First-principles data

## Si2P4O3F2 (C2, no. 5)
r2SCAN results
ρ: 2.05 g/cm3
energy above the convex hull of competing phases: 27 meV/atom
E_coh per atom: 5.00 eV atom⁻¹

## RbSrBeF5 (P3m1, no. 156)
r2SCAN, for one domain at 0 K results
unsigned longitudinal piezoelectric modulus d in the c direction: 1.2 pC/N

## ScZr2C (P63/mmc, no. 194)
r2SCAN results
site magnetic moment (max.): 0.44 Bohr magnetons
magnetisation μ_0M: 0.00 T
magnitude of the spin polarisation of the Fermi-level density of states: 0.0 %
energy by which FM order is favored over the best competing order: -5.9 meV per magnetic atom

## SnI (R-3m, no. 166)
r2SCAN+rVV10 results
E_form: -0.24 eV atom⁻¹

## NaBaLaI3Br3 (P-6)
r2SCAN with spin-orbit coupling results
CBM spin splitting (r2SCAN): 0.000 meV
r2SCAN spin splitting at the valence band maximum: 0.000 meV
Δ_SO (r2SCAN+SOC): 0.797 eV
α_R (CBM, r2SCAN): 0.00 eV Å
valley splitting energy at the top of the valence band with the r2SCAN meta-GGA: 0.000 meV

## YbAg5 (P63mc)
r2SCAN results
B_0: 83 GPa

## Mg2RuGe (P63/mmc, no. 194)
r2SCAN, from the optical spectrum results
Drude plasma frequency: 5.05 eV

## thallium tricyanomethanide (P-1, no. 2)
r2SCAN results
high-frequency dielectric constant ε_∞ (r2SCAN): 3.04

## CuIn (P213)
r2SCAN results
net magnetization: 0.00 μB/atom

## Na2Ca6N3 (R-3m, no. 166)
r2SCAN results
net magnetization: 0.00 μB/atom

## HfZrO2Se2 (R3), gap: HSE06
the Bethe-Salpeter equation (on r2SCAN's bands) results
BSE-calculated electron–hole binding energy of the lowest-lying spin-singlet exciton: 0.167 eV
energy of the first non-dark singlet exciton relative to the lowest singlet: 5 meV
exciton singlet–triplet splitting: 15.9 meV

## K2CdI4 (P21, no. 4)
a switching path (energies and Berry phases in r2SCAN) results
intrinsic coercive field: 4.8 MV/cm

## Ta2MoB4 (Immm, no. 71)
r2SCAN results
calculated E_gap: 0.00 eV

## Th2SbN2 (I4/mmm, no. 139)
PBE results
volume: 22.8 Å³/atom
measured: volume 22.25 Å³/atom (diffraction)

## NbTe4I (C2/m, no. 12)
r2SCAN+D4 results
minimum splitting between the top two valence bands near the VBM: 0.19 eV
smallest principal effective mass of holes: 0.41 m₀
largest principal effective mass of holes: 1.76 m₀
VB1–VB2 splitting at the VBM: 0.30 eV
intralayer anisotropy factor of m_e* (largest/smallest): 7.3
minimum in-plane m_e*: 0.38 m₀

## A15 trivanadium silicide (Pm-3n, no. 223)
r2SCAN results
highest Γ-point phonon frequency without LO–TO splitting: 348 cm-1
min. optical phonon freq.: 138 cm-1
rms vibrational wavenumber: 231 cm-1

## Nb2VRu (P4/mmm, no. 123)
PBE results
ρ: 8.88 g/cm3
energy above the convex hull of competing phases: 15 meV/atom
E_coh per atom: 6.74 eV atom⁻¹
electronic DOS g(E_F): 0.60 per eV per atom

## SrSn(CO3)2 (R3m, no. 160)
r2SCAN results
ρ: 4.29 g/cm3
energy above the convex hull of competing phases: 126 meV/atom
E_coh per atom: 5.60 eV atom⁻¹

## L12 Zr3Al
isotropic Eliashberg theory in PBEsol results
superconducting transition temperature from isotropic Eliashberg theory: 0.4 K
measured: superconducting temperature 0.73 K

## NaMnP (P4/nmm, no. 129)
r2SCAN results
m_e*: 1.47 m₀

## LiN (Immm)
phonons alone in PBEsol, at 300 K results
300 K mean free path of conduction electrons: 8.9 nm

## Zn2BeSe3 (Imm2, no. 44)
HSE06 results
calculated smallest direct band-gap energy E_g,dir: 3.03 eV
ρ: 4.98 g/cm3
energy above the convex hull of competing phases: 19 meV/atom

## NbO(PO4) (P42/mbc)
r2SCAN, of the electrons alone, at long wavelengths results
index of refraction (n): 1.761
optical birefringence: 0.068

## Cs2BiF5 (P4/mmm, no. 123)
HSE06 results
calculated smallest direct band-gap energy E_g,dir: 4.64 eV

## NaBaInAs2 (Cmc21)
HSE06 results
E_form: -0.83 eV atom⁻¹

## BaAl2TeSe6 (P1)
PBE results
ρ: 4.16 g/cm3
energy above the convex hull of competing phases: 106 meV/atom
E_coh per atom: 3.51 eV atom⁻¹

## Cs2AgI (Fm-3m, no. 225)
r2SCAN+rVV10 results
E_form: -0.81 eV atom⁻¹

## NaVMoO6 (P21/m, no. 11)
r2SCAN results
remark: without LO-TO splitting
top zone-centre optical mode: 1013 cm-1

## Y2NiSb2 (P-4m2)
r2SCAN+rVV10 results
volume: 24.4 Å³/atom

## Na2PdBr6 (P-31m, no. 162)
r2SCAN+rVV10 results
E_form: -0.85 eV atom⁻¹

## BaI2 (P-62m)
r2SCAN results
net magnetization: 0.00 μB/atom

## SmCrSe3 (Pnma, no. 62)
r2SCAN results
electron density-of-states effective mass: 0.48 m₀
smallest principal value of the conduction-band effective mass tensor: 0.34 m₀
largest principal value of the conduction-band effective mass tensor: 0.80 m₀
vertical energy gap from the conduction band edge to the next band up: 0.51 eV
hole density-of-states effective mass: 0.64 m₀
smallest principal effective mass of holes: 0.28 m₀